Simulation summary

When Ba2CuPtSb2 (Amm2) is calculated with DFT (PBEsol), the atomic volume is 28.6 Å³/atom.

We ran DFT (PBEsol) on Sc2RuIr (P4/mmm) and found that its atomic volume is 16.0 Å³/atom.

We ran MACE-MPA-0 (machine-learned potential) on Ga2InNi3Ti3 (Amm2) and found that its atomic volume is 14.7 Å³/atom.

We ran DFT (PBEsol) on AtKO3 (R3c) and found that its atomic volume is 16.1 Å³/atom.

When Al3Ga2InN6 (Cm) is calculated with DFT-LDA, the atomic volume is 11.2 Å³/atom.

We ran DFT (PBEsol) on Ba2O5W (Pnma) (uniaxial strain ε = +3% along [001]) and found that its atomic volume is 15.2 Å³/atom.

We ran DFT (r2SCAN) on Mn2OsSi (Pmmm) (remark: doubtful) and found that its atomic volume is 12.4 Å³/atom.

We ran DFT-LDA on Ca2SSe2Sr (Immm) (-3.6% equibiaxial strain in (001)) and found that its atomic volume is 23.7 Å³/atom.

When wurtzite beryllium telluride (at a pressure of 4 GPa) is calculated with DFT (PBEsol), the atomic volume is 20.8 Å³/atom.

When Ge4Ni2TiZr (P4mm) (at a pressure of 10 GPa) is calculated with DFT-LDA, the atomic volume is 13.7 Å³/atom.

Measurements on MgO (Fm-3m) find a volume of 9.44 Å³/atom (diffraction). We ran PET-OMAD-S (machine-learned potential) on magnesium monoxide (MgO) and found that its atomic volume is 9.4 Å³/atom.

We ran DFT (r2SCAN) on Co2RhTi (P4/mmm) and found that its atomic volume is 12.1 Å³/atom.

We ran DFT (PBEsol) on YPt2Zn3 (Imm2) and found that its atomic volume is 16.4 Å³/atom.

We ran hybrid DFT (HSE06) on BaCu (Cmcm) (remark: doubtful: it relaxed to a cell whose proportions differ from the given one's by over 8%) and found that its atomic volume is 36.3 Å³/atom.

When Ag2Al2La (I4/mmm) (at a pressure of 1.5 GPa) is calculated with HSEsol, the atomic volume is 20.7 Å³/atom.

When Rb2PtP2 (Cmcm) is calculated with DFT-LDA, the atomic volume is 26.7 Å³/atom.

When Hg6SeTe5 (P-4m2) is calculated with Stillinger-Weber (force field), the atomic volume is 32.7 Å³/atom.

When Ca2CdTe3 (P-3m1) is calculated with PET-MAD-S 1.6 (machine-learned potential), the atomic volume is 31.0 Å³/atom.

We ran DFT (PBEsol) on AuNi2Pt3 (P4/mmm) (at a pressure of 2.5 GPa) and found that its atomic volume is 13.8 Å³/atom.

We ran DFT-LDA on K6Hg3O (C2/m) (at 1 GPa) and found that its atomic volume is 31.1 Å³/atom.

When Ca4PbTe5 (I4/mmm) (at a pressure of 1 GPa) is calculated with DFT (r2SCAN), the atomic volume is 32.3 Å³/atom.

When Se (P3121) is measured, the volume is 27.10 Å³/atom (diffraction). We ran HSE06+D3 on trigonal Se (P3121) and found that its atomic volume is 29.5 Å³/atom.

We ran HISS on MnTa2V2W (P4mm) and found that its atomic volume is 14.7 Å³/atom.

We ran DFT-LDA on ScAgGa (P-6m2) and found that its atomic volume is 17.2 Å³/atom.